First-principles data

Experiment gives Rb0.5Li0.5F (C2/c) a volume of 15.92 Å³/atom (diffraction). According to DFT (r2SCAN), orthorhombic ordered Rb$_{0.5}$Li$_{0.5}$F (Cmcm) has an average volume per atom of 15.2 Å3/atom.
At the hybrid DFT (HSE06) level, monoclinic Ge$_2$Ru (C2/m) (uniaxially strained by +1% along [100]) shows an average volume per atom of 15.4 Å3/atom.
According to hybrid DFT (HSE06), trigonal AsMoO$_6$Sr (P312) has an average volume per atom of 13.4 Å3/atom.
At the r2SCAN+D4 level, Ba4TeSe3 (R-3m) shows an average volume per atom of 38.1 Å3/atom.
According to N12, orthorhombic Mg$_2$PbPtSr (Fmm2) has an average volume per atom of 24.9 Å3/atom.
Experimentally, TlPF6 (Pa-3) has a volume of 15.64 Å³/atom (diffraction). At the rVV10 level, rhombohedral TlPF$_6$ (thallium hexafluorophosphate) (R$\bar{3}$m) shows an average volume per atom of 14.6 Å3/atom.
According to DFT (PBEsol), tetragonal Al$_4$Si (I4/m) has an average volume per atom of 15.7 Å3/atom.
According to Stillinger-Weber (force field), rhombohedral CdS$_3$Te$_2$Zn$_4$ (R3m) ((11$\bar{2}$0)-plane biaxial strain: +0.75%) has an average volume per atom of 24.4 Å3/atom.
According to DFT (PBEsol), CdZn4Al2 (C2/m) has an average volume per atom of 16.2 Å3/atom.
At the HSEsol+SOC level, MgCu2GeSe3Te (Cm) shows an average volume per atom of 23.5 Å3/atom.
Experiment gives SnSe2 (P-3m1) a volume of 25.64 Å³/atom (diffraction). At the HSE06+D3 level, 1T-tin diselenide (P$\bar{3}$m1) shows an average volume per atom of 26.6 Å3/atom.
According to MACE-MPA-0+D3(BJ) (machine-learned potential), thortveitite-type scandium pyrogermanate (C2/m) ((100)-plane biaxial strain: +0.75%) has an average volume per atom of 12.7 Å3/atom.
At the DFT (PBEsol) level, trigonal Ag$_2$BaLaZn$_2$ (P$\bar{3}$m1) shows an average volume per atom of 25.1 Å3/atom.
Experimentally, SnNb2O6 (C2/c) has a volume of 12.87 Å³/atom (diffraction). At the r2SCAN+D3(BJ) level, monoclinic SnNb$_2$O$_6$ (tin niobate) (C2/c) shows an average volume per atom of 12.9 Å3/atom.
According to DFT (r2SCAN), tetragonal Be$_2$CdHgS$_4$ (I$\bar{4}$) has an average volume per atom of 19.1 Å3/atom.
According to BLYP, Ga1 Mo1 Zn2 (P4/mmm) has an average volume per atom of 15.3 Å3/atom.
According to PBEsol+D3, tetragonal ordered In$_{0.4}$Ga$_{0.6}$N (I$\bar{4}$m2) has an average volume per atom of 12.9 Å3/atom.
At the hybrid DFT (HSE06) level, trigonal Ce$_2$N$_2$Se (P$\bar{3}$m1) ((0001)-plane biaxial strain: -2%) shows an average volume per atom of 17.8 Å3/atom.
At the DFT (PBEsol) level, orthorhombic Cu$_2$Na$_2$SSe (Amm2) shows an average volume per atom of 22.6 Å3/atom.
At the optB88-vdW level, rhombohedral BaBiO$_6$SrTa (R3) shows an average volume per atom of 15.7 Å3/atom.
At the r2SCAN+D3(BJ)-ATM level, tetragonal CuTa$_3$W$_2$ (P4/mmm) shows an average volume per atom of 16.1 Å3/atom.
In experiments on GaMg (I41/a), the volume is 19.16 Å³/atom (diffraction). According to DFT (PBEsol), orthorhombic GaMg (Cmcm) has an average volume per atom of 18.9 Å3/atom.
At the rev-vdW-DF2 level, 1T-zirconium diselenide (P$\bar{3}$m1) shows an average volume per atom of 25.4 Å3/atom.
At the DFT (r2SCAN) level, Li2Pd3O4 (Immm) shows an average volume per atom of 11.1 Å3/atom.